Simulation summary

Ni4SnSb12 (Im-3, No. 204) was studied in r2SCAN meta-GGA, where its E_form equals -0.1 eV per atom.

Ca3N2 (P-3m1, No. 164) was studied in r2SCAN meta-GGA, where its E_form equals -0.9 eV per atom. As measured, Ca3N2 (Ia-3) has a formation enthalpy of -108.2 kcal/mol (298 K).

CsYTe3O8 (R-3, No. 148) was studied in r²SCAN+rVV10, where its E_form equals -1.9 eV per atom.

MgAgAs-type ScAuSn was studied in r2SCAN meta-GGA, where its E_form equals -0.8 eV per atom.

Dy6Mn23 (Fm-3m, No. 225) was studied in r2SCAN meta-GGA, where its E_form equals -0.1 eV per atom.

Within r2SCAN meta-GGA, CaMg2 (P63/mmc) is found to have an E_form of -0.1 eV per atom. When it is measured, the formation enthalpy is -39.4 kJ/mol, or -0.136 eV per atom (by acid solution calorimetry).

Within r2SCAN meta-GGA, Li2B2Se5 (C2/c, No. 15) is found to have an E_form of -0.6 eV per atom.

Within r2SCAN meta-GGA, Ti3N2 (R-3c, No. 167) is found to have an E_form of -1.6 eV per atom.

Sr8Y4CuW3O24 (I4/mmm, No. 139) was studied in r²SCAN+U+rVV10, where its E_form equals -3.0 eV per atom.

Within r2SCAN meta-GGA, Ba4Nb2O9 (P321, No. 150) is found to have an E_form of -3.2 eV per atom.

Within r²SCAN+U, V2OF5 (P1, No. 1) is found to have an E_form of -3.0 eV per atom.

Ag3BiTe3 (R-3, No. 148) was studied in r²SCAN+rVV10, where its E_form equals -0.1 eV per atom.

Within r2SCAN meta-GGA, CaRhBi2 (P4/nmm, No. 129) is found to have an E_form of -0.5 eV per atom.

Within r²SCAN+rVV10, Li3BO3 (P21/c) is found to have an E_form of -2.4 eV per atom.

SrZrSe3 (Pnma) was studied in HSE06+D3, where its E_form equals -1.9 eV per atom.

CuNi9O10 (P-1) was studied in r²SCAN+U, where its E_form equals -1.2 eV per atom.

Within r²SCAN+rVV10, Ca5Bi2Se2S6 (P-3m1, No. 164) is found to have an E_form of -1.8 eV per atom.

Within r2SCAN meta-GGA, NaSrBr3 (R-3, No. 148) is found to have an E_form of -2.1 eV per atom.

CuPS3 (P42/mnm) was studied in r²SCAN+rVV10, where its E_form equals -0.3 eV per atom.

Within r2SCAN meta-GGA, Fe3NiSi (R3m, No. 160) is found to have an E_form of -0.2 eV per atom.

NaSrAs3O9 (P-1, No. 2) was studied in r²SCAN+rVV10, where its E_form equals -1.8 eV per atom.

Within r2SCAN meta-GGA, O'3-NaNiO2 (C2/m) is found to have an E_form of -1.4 eV per atom.

Within HSE06 hybrid DFT, karrooite (MgTi2O5) (Cmcm) is found to have an E_form of -3.1 eV per atom. Measurements on it find a formation enthalpy of -2509 kJ/mol (298 K, NIST-JANAF thermochemical tables).

ScHf3N2 (P-3m1, No. 164) was studied in r2SCAN meta-GGA, where its E_form equals -1.3 eV per atom.